Computed values

Within HSE06, Cu3 Tb7 Te12 in P1 (remark: 4f levels left out) is found to have a calculated electronic band gap of 0.91 eV.

K2Ga3 in I4/mmm was studied in r2SCAN+rVV10, where its magnetization M equals 0.00 μ_B/atom.

Within r2SCAN+rVV10, Y2Ni12P7 in P-6 is found to have a formation energy from the elements of -0.82 eV per atom.

Within r2SCAN+rVV10, a (0001)-oriented surface of Ge1 O3 Sn1 in R-3 is found to have a specific surface energy of 0.14 J/m2.

delafossite CuScO2 in R-3m was studied in r2SCAN, where its κ$_{L}$ along a at 300 K (BTE, r2SCAN) equals 19.24 W/(m·K), its phonon thermal conductivity along b at 300 K from r²SCAN Boltzmann transport calculations equals 19.24 W/(m·K), its lattice thermal conductivity κ$_{L}$ in the c direction at 300 K from the phonon BTE with the r2SCAN functional equals 28.85 W/(m·K), its κ-weighted median phonon MFP (r2SCAN, BTE, 300 K) equals 70.8 nm, its r2SCAN-BTE orientationally averaged lattice thermal conductivity at 300 K in the isotopically pure limit equals 22.89 W/(m·K) and its 4-phonon to total scattering rate ratio for heat-carrying modes (phonon BTE, r2SCAN, 300 K) equals 19.0 %.

beta-Al2TiO5 in Cmcm was studied in r2SCAN, where its average sound velocity v$_{m}$ equals 5.89 km/s, its max. P-wave velocity V$_{P}$ over all directions equals 10.37 km/s, its slowest speed of sound in any crystal direction equals 4.56 km/s, its acoustic impedance Z (polycrystal) equals 35.7 MRayl and its amorphous limit of the lattice thermal conductivity at 300 K from the Cahill model equals 1.59 W/(m·K).

A (110)-oriented surface of antiperovskite Y$_{3}$InC was studied in r2SCAN, where its work function Φ equals 2.27 eV.

Ag1 In1 S2 in Pna2$_{1}$ was studied in r2SCAN, where its volume per atom equals 24.6 A^3/atom. In experiments on Ag1 In1 S2 (Pna21), the volume is 24.22 Å³/atom (diffraction).

Within r2SCAN+U, Ni2GeO4 in Fd-3m is found to have a volume per atom of 10.0 A^3/atom.

Within r2SCAN, a (011)-oriented surface of O5 S1 Sn1 in Pnma is found to have a specific surface energy of 0.41 J/m2.

The (0001) surface of Hf2GaC in P63/mmc was studied in r2SCAN+rVV10, where its specific surface energy equals 2.34 J/m2.

MgGa2GeN4 in Pmn21 was studied in r2SCAN, where its density equals 5.26 g/cm³, its formation energy ΔE$_{cp}$ relative to the most competing phases equals 4 meV/atom and its cohesive energy equals 4.49 eV per atom.

Within r2SCAN+rVV10, Ge2 S2 Se1 in Cc is found to have a volume per atom of 28.3 A^3/atom.

ilmenite-type ZnGeO$_{3}$ in R-3 was studied in r2SCAN, where its formation energy from the elements equals -1.75 eV per atom.

YMg3Rh in P21/m was studied in r2SCAN, where its volume per atom equals 21.8 A^3/atom.

Cd1 Cu2 Se2 Si1 Te2 in C2 was studied in r2SCAN, where its bulk elastic modulus equals 60 GPa.

orthorhombic Ta$_{3}$N$_{5}$ was studied in HSE06+D3, where its volume per atom equals 12.5 A^3/atom. Experimentally, it has a volume of 12.82 Å³/atom (diffraction).

Within vdW-DF3-opt2, Si1 Te4 Zn2 in I-42m is found to have a magnetization M of 0.00 μ_B/atom.

Si1 Zn1 Zr4 in P4/mcc was studied in r2SCAN, from the Fermi surface, where its ⟨ω$_{p}$⟩ equals 3.25 eV.

Within HSE06, O9 W2 Y2 in P2$_{1}$/c is found to have a volume per atom of 12.1 A^3/atom.

Within a fit to the RPA's screening (on r2SCAN's bands), Al2 Ge4 O12 in P-1 is found to have a range-separation parameter of 1.38 Å⁻¹.

Within r2SCAN+rVV10, Ba2PrGaSe5 in Cmc21 (remark: 4f moments left out) is found to have a magnetization M of 0.00 μ_B/atom.

Within r2SCAN, the (40-1) surface of NbW2Mo8 in C2/m is found to have a specific surface energy of 3.32 J/m2.

Within r2SCAN, Co1 Ga1 Zr1 in P-62m (remark: the magnetic order is undecided) is found to have a maximum magnetic moment on an individual atom of 0.98 Bohr magnetons, a μ_0M_s of 0.07 T, a spin polarization ratio at the Fermi energy (absolute value) of 6 % and an E(lowest non-FM order) − E(FM) of -27 meV per magnetic atom.